formula, symmetry, case, theory, remark, volume [Å³ per atom], lab value
ErNdFeAs₂, C2/m, -, DFT (PBE), -, 20.9, -
GaAlNSb, Pmm2, -, MACE-MPA-0 (machine-learned potential), doubtful: it relaxed to a cell whose proportions differ from the given one's by over 8%, 18.5, -
ZrGe3O8, Cmmm, -, rigid-ion Morse (force field), -, 10.2, -
SrCa₆Cd, P4/mmm, -, DFT-LDA, -, 34.3, -
In₃GaAl₂N₆, P3m1, +0.5% (10-10) biaxial strain, PET-OMat-S (machine-learned potential), -, 13.6, -
Cu4Cl3Br, P3m1, +2.4% uniaxial strain along [1-100], PET-MAD-S 1.6 (machine-learned potential), -, 20.0, -
CdHgSTe, P3m1, +1% uniaxial strain along [0001], r²SCAN+SOC, -, 30.4, -
LiAsF6, R-3, -, DFT (PBE), -, 12.8, -
CdO, Fm-3m, +1.6% uniaxial strain along [110], DFT (PBE), -, 13.7, unstrained CdO (Fm-3m): volume 12.94 Å³/atom (diffraction)
AgAsSe₂, R-3m, 2 GPa, DFT (PBEsol), -, 20.1, AgAsSe2 (R-3m) at ambient pressure: volume 22.54 Å³/atom (diffraction)
Ni₂Ga₃Ge, Fd-3m, -, DFT (PBE), -, 14.8, -
TaSiC2, P63mc, -, PET-MAD-S 1.6 (machine-learned potential), -, 12.3, -
LaAg₂, Imma, -, DFT (PBEsol), -, 23.3, -
ScInN₂, P3m1, -, DFT (PBEsol), -, 14.8, -
TiF₂Br₂, Cmmm, -2% (010) biaxial strain, PET-OMAD-S+D3(BJ) (machine-learned potential), -, 22.4, -
HfSe2, P21/c, +1% biaxial strain in the (100) plane, r2SCAN meta-GGA, -, 23.6, -